DFT results

MoSnTe4 (P-6m2), with the lattice vectors of TiMoTe4 / r²SCAN+rVV10 / mean distance to the closest neighbouring atom 2.861 angstrom / Sn-site bond length averaged over the 6 nearest neighbours 2.993 angstrom
orthorhombic tridymite (O2Si) (C222_1), +1.6% [100] uniaxial strain / SCAN+rVV10 / volume per atom 14.7 Å³/atom [experimental value: unstrained O2Si (C2221): volume = 15.08 Å³/atom (diffraction)]
ordered Ga0.2Al0.8N (R3m) / HSE / computed lowest direct band-gap energy E_dir 4.529 eV
CSi7 (P-4m2), +1% (001) biaxial strain / MEAM (force field) / volume per atom 17.8 Å³/atom
Al2Ca2Cd3Ga2Zn (C2), applied [001]–[010] shear of +0.75% / GGA-PBEsol / lowest zone-center optical phonon frequency (negative if imaginary) 48.51 cm^-1
AgO4Os (I-4) / GGA-PBEsol / mean distance to the closest neighbouring atom 1.833 angstrom
Cl6MnNa2Sn (R3), with the lattice vectors of Na2MnSnBr6 / LDA / computed energy band gap 2.02 eV
AlGeO3 (P-31m) / MS-B86bl / E_form -2.20 eV per atom
AgAl3Ge2Y3 (P-62m) / GGA-PBEsol (remark: without LO-TO splitting) / highest Γ-point phonon frequency 294 cm^-1
ScInSSe (R3m) / r²SCAN / CBM effective mass 0.48 m_0
CsN3 (R-3m) / PET-MAD-S 1.6 (machine-learned potential) / bulk modulus B_0 12 GPa [experimental value: CsN3 (I4/mcm): bulk modulus = 18 GPa (powder, 295 K, synchrotron XRD in a diamond anvil cell)]
Ag2CdGeS4 (I-42m), uniaxially strained by +2% along [100], zero transverse strain / HSE (remark: without LO-TO splitting) / highest Γ-point phonon frequency 371 cm^-1
BaMo2O8Sr (Pm) / PBE0 / computed energy band gap 6.42 eV [experimental value: BaMo2O8Sr (alloy, I41/a): band gap = 4.71 eV (nanostructure, UV-visible absorption)]
As2HgSn (I-42d) / r²SCAN (remark: without LO-TO splitting) / highest Γ-point phonon frequency 225 cm^-1
BiBr6Na2Tl (R3) / vdW-DF-C09 / CBM effective mass 1.20 m_0
RhB (P63/mmc) / GGA-PBEsol / D(E) averaged from about 0.2 eV below to about 0.2 eV above E_F 0.132 states/eV per atom